DFT results

AM05 predicts that tetragonal Fe-Co-Pd compound Fe2CoPd (space group P4/mmm) has a net moment of 1.87 μB/atom. PBE+U predicts that SrFeAlO4 (space group C2) has a net moment of 0.00 μB/atom. DFT-PBEsol predicts that cubic sodium potassium vanadium fluoride Na2KVF6 (space group Fm-3m) has a net moment of 0.20 μB/atom. DFT-PBEsol gives CaTiCd4Sb4 (space group P2/m) a net moment of 0.18 μB/atom. PBE+U gives hexagonal potassium cobalt oxide K6CoO4 (space group P6_3mc) a net moment of 0.00 μB/atom. DFT-HSE06 gives vacancy-ordered double perovskite Rb2MoCl6 a net moment of 0.22 μB/atom. DFT-PBE predicts that triclinic LiMnO2 (lithium manganese(III) oxide) (space group P-1) (-4.5% biaxial strain in the (001) plane, other dimensions held) has a net moment of 0.00 μB/atom. DFT-PBEsol predicts that orthorhombic cobalt manganese arsenide CoMnAs2 (space group Pmn2_1) (at 8 GPa) has a net moment of 0.24 μB/atom. DFT-r2SCAN predicts that trigonal lanthanum iron titanium oxide La3Fe5TiO14 (space group P321) has a net moment of 0.22 μB/atom. In experiments on unstrained Co (fcc, Fm-3m), the saturation moment per atom is 1.7 μB (approximate value). PW91 predicts that cubic Co (cobalt) (space group Fm-3m) (-1.5% uniaxial strain along [110], other dimensions held) has a net moment of 1.60 μB/atom. DFT-PBEsol predicts that monoclinic Na2Cu2TeO6 (space group C2/m) (+0.5% uniaxial strain along [001]) has a net moment of 0.00 μB/atom. DFT-r2SCAN predicts that monoclinic manganese zinc sulfide MnZnS2 (space group Cm) (+2% biaxial strain in the (010) plane) has a net moment of 0.00 μB/atom. DFT (LDA) gives tetragonal Zr-Ta-Fe compound ZrTa2Fe (space group P4/mmm) a net moment of 0.11 μB/atom. DFT-r2SCAN gives cubic Ti-Cr-Pt compound Ti2CrPt (space group Fm-3m) (on the lattice of Ti2MoPt) a net moment of 0.00 μB/atom. When Ni (Fm-3m) is measured, the saturation moment per atom is 0.6 μB (bulk value). DFT-r2SCAN predicts that Ni (space group Fm-3m) has a net moment of 0.70 μB/atom. PBE+U predicts that monoclinic lithium nickel aluminum oxide LiNi3AlO5 (space group C2/m) has a net moment of 0.00 μB/atom. DFT-PBEsol gives orthorhombic Fe-Co-Pt compound Fe4Co3Pt (space group Cmmm) (-2% uniaxial strain along [010]) a net moment of 1.99 μB/atom. DFT-PBE gives monoclinic Ir-Co compound IrCo (space group Pm) (-1% biaxial strain in the (010) plane) a net moment of 0.82 μB/atom. DFT-PBEsol predicts that VCo2Pb (space group Fm-3m) has a net moment of 0.73 μB/atom. DFT-PBEsol predicts that orthorhombic MnZn3SeTe3 (space group Amm2) has a net moment of 0.62 μB/atom. DFT-PBEsol predicts that tetragonal hafnium vanadium oxide HfVO4 (space group P-42_1m) (spins alternating (100) planes) has a net moment of 0.00 μB/atom. DFT-PBEsol predicts that trigonal InVCSn (space group P3m1) (at 1 GPa) has a net moment of 0.10 μB/atom. In the lab, unstrained Fe0.5Ni0.5 (alloy, Fm-3m) shows a saturation moment per atom of 1.65 μB (magnetisation). DFT-PBEsol predicts that cubic Fe-Ni compound FeNi (space group Pm-3m) (on the lattice of FePd) has a net moment of 1.86 μB/atom. DFT-PBEsol predicts that orthorhombic Co-Fe-Ni compound CoFeNi6 (space group Cmmm) has a net moment of 1.06 μB/atom.